Pd3In (Pm-3m), Cr substituting for In, 1 in 8 | PBEsol | electronic density of states near the Fermi level (within about 0.4 eV): 0.791 states/eV per atom | degree of spin polarisation around EF: 12.81 % | largest atomic spin magnetic moment: 2.634 μ_B
BaMg6Zn4 (P-6m2, no. 187), neutral vacant Mg site (11-fold site), 33-atom simulation cell | HSE06 | electronic density of states near the Fermi level (within about 0.4 eV): 0.379 states/eV per atom
Cr2Ru (Fd-3m, no. 227), neutral interstitial He, 24-atom simulation cell | PBEsol | electronic density of states near the Fermi level (within about 0.4 eV): 0.791 states/eV per atom
HfIrCu4 (F-43m, no. 216), Ir-site Au, site fraction 1/4 | HSE06 | electronic density of states near the Fermi level (within about 0.4 eV): 0.433 states/eV per atom
Mg9AlPd4Cu2 (P1), far pair | HSE06 | electronic density of states near the Fermi level (within about 0.4 eV): 0.292 states/eV per atom
Ti4VO8 (C2/m, no. 12), Ti-site Co (site 3 of 3), site fraction 1/8 | r2SCAN+rVV10 | electronic density of states near the Fermi level (within about 0.4 eV): 0.356 states/eV per atom | degree of spin polarisation around EF: -9.39 % | total spin moment per cell: 4.213 μ_B | largest atomic spin magnetic moment: 2.175 μ_B
TaNbMoP3 (P3m1, no. 156), Ta-site W, site fraction 1/4 | PBEsol | electronic density of states near the Fermi level (within about 0.4 eV): 0.369 states/eV per atom
VNi7 (Amm2) | N12 | electronic density of states near the Fermi level (within about 0.4 eV): 1.578 states/eV per atom
YPdGa2 (Cmcm, no. 63), neutral Pd on the Y site, 32-atom simulation cell | WC | electronic density of states near the Fermi level (within about 0.4 eV): 0.453 states/eV per atom
Au5In5Sn2Bi3 (R3m, no. 160), Au-site Pt (next to 3 Bi, 2 In and 3 Sn), 20% Pt-doped | PBEsol | electronic density of states near the Fermi level (within about 0.4 eV): 0.407 states/eV per atom
MoReSn2S8 (P-6m2, no. 187) | HSE06+D3(BJ) | electronic density of states near the Fermi level (within about 0.4 eV): 0.166 states/eV per atom
TaCuGe2 (P4/nmm, no. 129), neutral vacant Ta site, 32-atom simulation cell | SOGGA | electronic density of states near the Fermi level (within about 0.4 eV): 0.270 states/eV per atom
Mg2AuIn (P4/mmm, no. 123), In-site Ge, site fraction 1/8 | PBEsol | electronic density of states near the Fermi level (within about 0.4 eV): 0.327 states/eV per atom
LuVO3 perovskite | OFR2 | electronic density of states near the Fermi level (within about 0.4 eV): 0.382 states/eV per atom | degree of spin polarisation around EF: 99.95 % | largest atomic spin magnetic moment: 1.806 μ_B [measured: ordered moment = 1.2 μB (single crystal, for V, single-crystal neutron diffraction and spherical neutron polarimetry)]
TiTaAlC (P-6m2), N substituting for C, 1 in 8 | r²SCAN | electronic density of states near the Fermi level (within about 0.4 eV): 0.336 states/eV per atom
HfPtPdCu (I-4m2, no. 119), neutral Cu on the Pt site, 32-atom simulation cell | HSE06 | electronic density of states near the Fermi level (within about 0.4 eV): 0.296 states/eV per atom